Simulation summary

rVV10 run on ferroelectric SnPS₃ finished: cell parameter a = 6.675 Å, cell parameter along the b axis = 7.526 Å, cell length c = 11.39 Å; vs observed: a = 6.529, b = 7.485, c = 11.317 Å (on the paper's own axes)
PBE+D3(BJ) run on Al4 S1 Se3 (space group P3m1) finished: cell parameter a = 3.687 Å, cell length c = 16.18 Å
r²SCAN run on C1 N1 Zr3 (space group R3c) finished: cell parameter a = 5.698 Å, cell length c = 15.96 Å
r²SCAN+D3(BJ) run on WMo3S8 (space group Cm), Cr substituting for Mo (site 2 of 2), 1 in 6 finished: cell parameter a = 6.311 Å, cell parameter along the b axis = 24.61 Å, cell length c = 3.156 Å, mean dopant–neighbour distance over the 6 closest atoms = 2.327 Å, relative change in volume per atom = -1.115 %
GGA-PBE run on vanadium monoxide (space group I4/mmm) finished: cell parameter a = 3.030 Å, cell length c = 4.264 Å
r²SCAN run on In₅GaAl₂N₈ (indium gallium aluminum nitride) (space group Cm), Ge-on-In substitution (site 4 of 5), 10% Ge finished: cell parameter a = 22.68 Å, cell parameter along the b axis = 3.358 Å, cell length c = 5.847 Å, mean dopant–neighbour distance over the 4 closest atoms = 1.937 Å, relative change in volume per atom = -1.272 %
GGA-PBEsol run on chromium oxybromide, nanosheet finished: cell parameter a = 3.258 Å, cell parameter along the b axis = 3.838 Å, mean NN distance = 2.130 Å, thickness between the outermost atoms = 5.327 Å, mean separation ⟨d⟩ between oxygen and its 4 closest neighbors = 2.002 Å
GGA-PBE run on germanium phosphide, nanosheet finished: cell parameter a = 3.659 Å, cell parameter along the b axis = 21.47 Å, thickness between the outermost atoms = 4.978 Å
GGA-PBEsol run on niobium arsenide (space group I4₁md) finished: cell parameter a = 3.441 Å, cell length c = 11.57 Å, calculated density = 8.135 g cm⁻³, mean NN distance = 2.602 Å, minimum interatomic distance = 2.602 Å; vs observed: a = 3.449, c = 11.665 Å, density 7.93 g/cm³ (tetragonal)
r²SCAN run on Sn2GeSeTe2 (space group P3m1) finished: cell parameter a = 4.297 Å, cell length c = 11.17 Å
GGA-PBE run on Ge5Si (space group P63mc) finished: cell parameter a = 4.026 Å, cell length c = 19.92 Å
PBE+D3(BJ) run on TiVS₄ (titanium vanadium sulfide) (space group P3̄m1), under -2.4% of biaxial strain in the (0001) plane finished: cell parameter a = 3.181 Å, cell length c = 11.25 Å
GGA-PBE run on Hf1 O8 Si3 (space group C2) finished: cell parameter a = 7.541 Å, cell parameter along the b axis = 7.671 Å, cell length c = 7.601 Å, calculated density = 2.951 g cm⁻³, mean NN distance = 1.653 Å, conventional unit-cell parameter β = 90.02 °
GGA-PBEsol run on Sr₂ScVO₆ (strontium scandium vanadium oxide) (space group I4/m) finished: cell parameter a = 5.525 Å, cell length c = 7.908 Å
r²SCAN+D3(BJ) run on bismuth tellurochloride (space group P6₃mc) finished: cell parameter a = 4.261 Å, cell length c = 12.62 Å, calculated density = 6.229 g cm⁻³, mean NN distance = 2.986 Å, average layer spacing d_avg = 6.308 Å; vs observed: a = 4.241 Å
GGA-PBEsol run on InAlP₂ (indium aluminum phosphide) (space group P3m1) finished: cell parameter a = 4.001 Å, cell length c = 6.579 Å
GGA-PBEsol run on ZrO2, (001) film, about 8 Å thick finished: cell parameter a = 6.864 Å, cell parameter along the b axis = 6.864 Å, mean NN distance = 2.006 Å, thickness between the outermost atoms = 6.428 Å
GGA-PBE run on gallium telluride (space group P3̄m1), Si-on-Ga substitution, 1 in 18 finished: cell parameter a = 4.093 Å, cell length c = 7.172 Å, mean dopant–neighbour distance over the 6 closest atoms = 2.890 Å, relative change in volume per atom = -0.421 %
GGA-PBEsol run on Rb₃Au₃Sb₂ (rubidium gold antimonide) (space group R3̄m), Co-on-Au substitution, 1 in 12 finished: cell parameter a = 6.323 Å, cell length c = 21.85 Å, mean dopant–neighbour distance over the 2 closest atoms = 2.508 Å, relative change in volume per atom = -0.481 %
GGA-PBE run on C1 Ga2 Mn6 N1 (space group P4/mmm) finished: cell parameter a = 3.791 Å, cell length c = 7.582 Å
GGA-PBE run on C2 Ge1 Si3 (space group C222₁) finished: cell parameter a = 4.826 Å, cell parameter along the b axis = 14.13 Å, cell length c = 4.787 Å, calculated density = 3.679 g cm⁻³, mean NN distance = 2.007 Å, minimum interatomic distance = 1.938 Å
GGA-PBE run on Hf₂VC₃ (hafnium vanadium carbide) (space group C2/m) finished: cell parameter a = 13.88 Å, cell parameter along the b axis = 3.191 Å, cell length c = 6.377 Å, calculated density = 10.72 g cm⁻³, mean NN distance = 2.197 Å, conventional unit-cell parameter β = 103.3 °
GGA-PBEsol run on InGa2P3 (space group I-4m2) finished: cell parameter a = 3.938 Å, cell length c = 16.83 Å, calculated density = 4.417 g cm⁻³, mean NN distance = 2.394 Å, minimum interatomic distance = 2.368 Å
GGA-PBE run on B1 N2 Sc1 (space group C2/m) finished: cell parameter a = 11.18 Å, cell parameter along the b axis = 2.700 Å, cell length c = 5.488 Å, calculated density = 3.730 g cm⁻³, mean NN distance = 1.652 Å, conventional unit-cell parameter β = 115.7 °
GGA-PBE run on Pb2ZrTiO6 (space group P4mm), F substituting for O (next to 1 Zr), 1 in 24 finished: cell parameter a = 4.049 Å, cell length c = 8.680 Å, avg. dopant–NN distance = 2.096 Å, relative change in volume per atom = -1.315 %
GGA-PBEsol run on CdZn3Se2Te2 (space group Pm) finished: cell parameter a = 7.299 Å, cell parameter along the b axis = 4.220 Å, cell length c = 7.328 Å
GGA-PBEsol run on wurtzite SiGe (space group P6₃mc) finished: cell parameter a = 3.912 Å, cell length c = 6.462 Å, calculated density = 3.904 g cm⁻³, mean NN distance = 2.401 Å, smallest separation between two non-hydrogen atoms = 2.401 Å
GGA-PBEsol run on Pt₃Zn₃Ge₂ (platinum zinc germanide) (space group Pm) finished: cell parameter a = 5.446 Å, cell parameter along the b axis = 3.935 Å, cell length c = 5.832 Å
GGA-PBE run on Au2InSnSb2 (space group R3m) finished: cell parameter a = 4.909 Å, cell length c = 22.66 Å, calculated density = 9.174 g cm⁻³, mean NN distance = 2.887 Å, minimum interatomic distance = 2.864 Å
GGA-PBE run on scandium oxide (space group R3̄c), Pb-on-Sc substitution, 6.25% Pb finished: cell parameter a = 5.404 Å, cell length c = 14.40 Å, mean dopant–neighbour distance over the 6 closest atoms = 2.352 Å, relative change in volume per atom = 2.148 %
GGA-PBEsol run on MgZnO₂ (magnesium zinc oxide) (space group P3m1) finished: cell parameter a = 3.265 Å, cell length c = 15.42 Å
r²SCAN+D3(BJ) run on lead metastannate (space group Cmcm) finished: cell parameter a = 3.197 Å, cell parameter along the b axis = 11.04 Å, cell length c = 7.875 Å